Simulation summary

With MS0, we obtain for Zr2Sn (P63/mmc) a cell volume per atom of 21.8 Å3/atom.

Calculations on Mg3HgS2Se2 (Pmm2) with HSEsol+SOC yield a cell volume per atom of 24.6 Å3/atom.

When SnSe2 (P-3m1) is measured, the volume is 25.64 Å³/atom (diffraction). Calculations on SnSe2 (R-3m) with SCAN+rVV10 yield a cell volume per atom of 26.8 Å3/atom.

Calculations on La6As2SbBi2P (No. 12) with DFT (r2SCAN) yield a cell volume per atom of 32.6 Å3/atom.

With DFT (PBEsol), we obtain for Ba2Cd6BiSb (No. 38) a cell volume per atom of 28.5 Å3/atom.

Calculations on GaAl2PAs2 (No. 156) (at p = 1 GPa) with DFT (r2SCAN) yield a cell volume per atom of 21.7 Å3/atom.

Calculations on LaZnGa2Al4 (P4/mmm) with PET-MAD-S 1.6 (machine-learned potential) yield a cell volume per atom of 19.0 Å3/atom.

Calculations on SnPbGe2 (Pmc21) with PBEsol+SOC yield a cell volume per atom of 30.2 Å3/atom.

With DFT-LDA, we obtain for LuScAu2O6 (No. 10) a cell volume per atom of 13.0 Å3/atom.

With DFT (r2SCAN), we obtain for La2LiCuSi2 (P-6m2) a cell volume per atom of 22.3 Å3/atom.

Calculations on CaCu4Tl (F-43m) with PBEsol+D3(BJ) yield a cell volume per atom of 14.7 Å3/atom.

In experiments on InTaO4 (P2/c), the volume is 11.98 Å³/atom (diffraction). With hybrid DFT (HSE06), we obtain for InTaO4 (Cmmm) a cell volume per atom of 12.4 Å3/atom.